cubic SrF2 [Fm-3m], -1.5% biaxial strain in the (110) plane / PBEsol / calculated minimum direct energy gap: 6.982 eV
BaSe3 [P-421m] / HSE06 / calculated minimum direct energy gap: 1.866 eV; vs measured: smallest direct gap = 1.7 eV (powder, optical absorption edge)